Simulation summary

When unstrained CuCl (F-43m) is measured, the electron mass is 0.5 m_e (quoted handbook value). wurtzite cuprous chloride (space group P63mc) ([1-100] axis strained uniaxially by -0.8%) was studied in r2SCAN+D3(BJ), where its average electron effective mass equals 0.27 m₀. NaLaTi2O6 (space group P4/mmm) was studied in DFT-PBE (remark: doubtful), where its hole effective mass (harmonic mean over directions) equals 1.211 m₀. Within DFT-r2SCAN, W3MoGeSi7 (space group Amm2) (+3% biaxial strain in the (010) plane) is found to have a near-Fermi-level density of states (DOS, window half-width ≈ 0.4 eV) of 0.152 states/eV per atom, an E_strain of 37.21 meV atom⁻¹ and a mean in-plane stress (negative in compression) of 13.74 GPa. MgZn2O3 (space group P3m1) ((10-10) plane strained biaxially by +3%, remaining dimensions unchanged) was studied in DFT-PBEsol, where its avg. NN distance rNN equals 2.008 Å, its shortest O–neighbor distance in the first coordination shell equals 1.996 Å and its distance from oxygen to the furthest atom in its first coordination sphere equals 2.033 Å. Within DFT (LDA), InGa6AlN8 (space group Pm) (under biaxial strain of -0.5% in the (010) plane) is found to have a computed Eg (direct) of 1.571 eV. Nb2CuAl (space group Pmmm) (-1% biaxial strain in the (001) plane) was studied in PET-MAD-S 1.6 (machine-learned potential) (remark: without LO-TO splitting), where its highest phonon wavenumber at q = 0 (without LO–TO splitting) equals 350 1/cm. GeSi6C7 (space group R3m) was studied in vdW-DF-cx, where its near-Fermi-level density of states (DOS, window half-width ≈ 0.4 eV) equals 0.202 states/eV per atom. Measurements on unstrained BN (hexagonal, AA' stacking, P63/mmc) find a highest zone-centre phonon of 1367 cm⁻¹ (infrared spectroscopy). Within r2SCAN+rVV10, boron nitride (space group P63/mmc) (under biaxial strain of -1% in the (0001) plane) (remark: without LO-TO splitting) is found to have a highest phonon wavenumber at q = 0 (without LO–TO splitting) of 1433 1/cm. Within DFT-PBE, monoclinic hafnia (space group P21/c) (under biaxial strain of +0.75% in the (001) plane) is found to have a mean in-plane stress (negative in compression) of 2.976 GPa. Within GFN1-xTB (tight binding), SnGe7 (space group Cm) (under biaxial strain of -1% in the (001) plane) is found to have a mean atomic volume of 24.9 A^3/atom. Experiment gives Na2O (Fm-3m) a density of 2.36 g/cm³. Within DFT-PBE, disodium oxide (space group Pnma) is found to have a length of lattice vector a of 6.127 Å, a b-axis lattice constant of 3.755 Å, a unit-cell edge length c of 7.146 Å, a theoretical density of 2.504 g/cm³, an avg. NN distance rNN of 2.371 Å and a shortest Na–neighbor distance in the first coordination shell of 2.367 Å. RuCoPdNi (space group Pmmm) was studied in MACE-MPA-0 (machine-learned potential), where its E_f equals 0.21 eV/atom.